Calculated properties

Within PBEsol, monoclinic Ca₂OBrI [C2/m] is found to have a formation energy per atom of -2.42 eV per atom.
Within PBEsol, Cu2SnGeP4 [I-4] is found to have a formation energy per atom of -0.03 eV per atom.
rhombohedral tetraindium tritelluride [R3̄m] was studied in HSE06, where its formation energy per atom equals -0.31 eV per atom. Experimentally, In4Te3 (Pnnm) has a formation enthalpy of -235.5 kJ/mol, or -0.3487 eV/atom (powder, 298.15 K, bomb calorimetry of the reaction with Te to InTe).
monoclinic GaAl₂K₃Sb₃H₃ [Cm] was studied in r²SCAN+D4 (remark: doubtful: it includes the strain energy of another functional's geometry), where its formation energy per atom equals -0.42 eV per atom.
rhombohedral RhKTe₂ [R3̄m] was studied in RPA@r²SCAN, where its formation energy per atom equals -0.70 eV per atom.
tetragonal Ag₅LaF₈ [I4̄m2] was studied in PBEsol, where its formation energy per atom equals -1.77 eV per atom.
Within TPSS, tetragonal TaTlK₂Se₄ [I4̄2m] is found to have a formation energy per atom of -0.96 eV per atom.
tetragonal Mg₄Sr [I4/m] was studied in HSE06, where its formation energy per atom equals 0.00 eV per atom.
Within PBEsol, Al4GaSb4As [Imm2] is found to have a formation energy per atom of -0.16 eV per atom.
Within SevenNet-l3i5 (machine-learned potential), orthorhombic InTl₂Co₄Mn [Pmmm] (remark: doubtful: it relaxed to a cell whose proportions differ from the given one's by over 8%) is found to have a formation energy per atom of 0.37 eV per atom.
monoclinic ordered LaSn₀.₂₅Ge₀.₇₅ [Cm] was studied in PBEsol, where its formation energy per atom equals -0.84 eV per atom.
cubic Pb₃CaF₈ [Pm3̄m] was studied in rSCAN (remark: doubtful: it includes the strain energy of another functional's geometry), where its formation energy per atom equals -3.01 eV per atom.
orthorhombic CuPdLaCa [Amm2] was studied in r2SCAN, where its formation energy per atom equals -0.47 eV per atom.
Within PBEsol, trigonal K₆OTe₂ [P3̄m1] is found to have a formation energy per atom of -1.05 eV per atom.
tetragonal AlTiSe [P4/nmm] was studied in optB88-vdW, where its formation energy per atom equals -0.69 eV per atom.
trigonal AlGa₂Pt₂ [P3̄m1] was studied in rSCAN (remark: doubtful: it includes the strain energy of another functional's geometry), where its formation energy per atom equals -0.79 eV per atom.
Within r2SCAN, orthorhombic Sn₃Ir₃Ru₃InMg₂ [Imm2] is found to have a formation energy per atom of -0.27 eV per atom.
tetragonal ordered Sn₀.₅Ge₀.₅As [I4̄2d] was studied in LDA, where its formation energy per atom equals 0.18 eV per atom.
Within HSE06, hexagonal AgCsTe [P6̄m2] is found to have a formation energy per atom of -0.79 eV per atom.
tetragonal PbPdBaSi₂ [I4mm] was studied in r2SCAN, where its formation energy per atom equals -0.43 eV per atom.
monoclinic Si₃CO₈ [C2] was studied in r2SCAN, where its formation energy per atom equals -2.41 eV per atom.
K2PtCl6-type rubidium hexachlorotitanate was studied in r2SCAN, where its formation energy per atom equals -2.12 eV per atom. Measurements on Rb2TiCl6 (Fm-3m) find a formation enthalpy of -1778 kJ/mol (powder, 298.15 K, National Bureau of Standards evaluation of solution calorimetry and decomposition pressures).
Within r2SCAN, hexagonal InAuZr [P6₃/mmc] is found to have a formation energy per atom of -0.50 eV per atom.
Within r²SCAN+SOC, hexagonal AlPdMg₂ [P6₃/mmc] (remark: doubtful: it includes the strain energy of another functional's geometry) is found to have a formation energy per atom of -0.51 eV per atom.